Task: estimate the HSE06 result for AgI3 (R-3m).
Answer: lowest optical phonon at the zone centre (negative if imaginary) 24.71 cm⁻¹

Task: estimate the HSE06 result for α-vanadium pentoxide ([010]–[100] shear strain: +2.25%).
Answer: calculated smallest direct gap 3.742 eV
In experiments on unstrained V2O5 (Pmmn), the smallest direct gap is 2.3 eV (powder, diffuse reflectance).